DFT results

compound  symmetry  method  remark  result  measured
Al2NbTi2  #44  r²SCAN  the magnetic order is undecided  largest local moment 0.48 μ_B; Js 0.08 T; absolute spin polarisation at the Fermi level 16 %; energy of the lowest non-ferromagnetic order relative to the ferromagnetic state 2 meV per magnetic atom  -
Cu3Fe8MgO16  #115  r2SCAN+U  -  largest local moment 4.01 μ_B; Js 1.44 T; energy of the lowest non-ferromagnetic order relative to the ferromagnetic state -46 meV per magnetic atom  Mg0.25Cu0.75Fe2O4 (alloy): saturation magnetisation 0.177 T
CoGeMn  #186  r²SCAN  the magnetic order is undecided  largest local moment 3.54 μ_B; Js 0.00 T; absolute spin polarisation at the Fermi level 0.00 %; energy of the lowest non-ferromagnetic order relative to the ferromagnetic state -1.3 meV per magnetic atom  CoGeMn (Pnma): net moment 1.29 μB/atom; CoGeMn (hexagonal Ni2In-type, P63/mmc): ordered moment 2.4 μB (for Mn, NMR)
Cr3NiO6  #7  r2SCAN+U  -  largest local moment 2.30 μ_B; Js 0.00 T; absolute spin polarisation at the Fermi level 0.00 %; energy of the lowest non-ferromagnetic order relative to the ferromagnetic state -8 meV per magnetic atom  -
CoFeGe2La4N6Ti2  #115  PBEsol  -  largest local moment 0.95 μ_B; Js 0.00 T; absolute spin polarisation at the Fermi level 0.00 %; energy of the lowest non-ferromagnetic order relative to the ferromagnetic state -6 meV per magnetic atom  -
CrOTi3  #221  r²SCAN  -  largest local moment 3.23 μ_B; Js 0.37 T; absolute spin polarisation at the Fermi level 35 %; energy of the lowest non-ferromagnetic order relative to the ferromagnetic state 33 meV per magnetic atom  -
CsVSe2  I-42d  r2SCAN+rVV10  -  largest local moment 1.82 μ_B; Js 0.18 T; energy of the lowest non-ferromagnetic order relative to the ferromagnetic state 30 meV per magnetic atom  -
Cr2Se6ZnZr  #8  r2SCAN+rVV10  the magnetic order is undecided  largest local moment 3.10 μ_B; Js 0.31 T; absolute spin polarisation at the Fermi level 80 %  -
Cu4O4V  #12  r2SCAN+U  the magnetic order is undecided  largest local moment 1.61 μ_B; Js 0.21 T; absolute spin polarisation at the Fermi level 1 %; energy of the lowest non-ferromagnetic order relative to the ferromagnetic state 0.0 meV per magnetic atom  -
Ga3O6V  #61  r2SCAN+U  -  largest local moment 1.48 μ_B; Js 0.00 T; energy of the lowest non-ferromagnetic order relative to the ferromagnetic state -20 meV per magnetic atom  -
Fe3LaO7Sr  #4  HSE06  -  largest local moment 3.74 μ_B; Js 0.00 T; energy of the lowest non-ferromagnetic order relative to the ferromagnetic state -162 meV per magnetic atom  -
α-Fe2O3  #167  r2SCAN+U  -  largest local moment 3.89 μ_B; Js 0.00 T; energy of the lowest non-ferromagnetic order relative to the ferromagnetic state -254 meV per magnetic atom  ordered moment 4.9 μB (α, for Fe), saturation magnetisation 0.00264 T (hematite (α), 297 K, synthetic, weak moment from spin canting)
Fe2ScSbS5  P21/m  r2SCAN+rVV10  -  largest local moment 3.15 μ_B; Js 0.00 T; energy of the lowest non-ferromagnetic order relative to the ferromagnetic state -186 meV per magnetic atom  -
Fe3N3Zn2  #194  r²SCAN  -  largest local moment 2.93 μ_B; Js 0.00 T; absolute spin polarisation at the Fermi level 0.00 %; energy of the lowest non-ferromagnetic order relative to the ferromagnetic state -5.4 meV per magnetic atom  -
Fe2O5Tc  #15  r2SCAN+U  -  largest local moment 3.81 μ_B; Js 0.00 T; energy of the lowest non-ferromagnetic order relative to the ferromagnetic state -230 meV per magnetic atom  -
CuGe2O5  #51  r²SCAN  -  largest local moment 0.70 μ_B; Js 0.00 T; energy of the lowest non-ferromagnetic order relative to the ferromagnetic state -31 meV per magnetic atom  -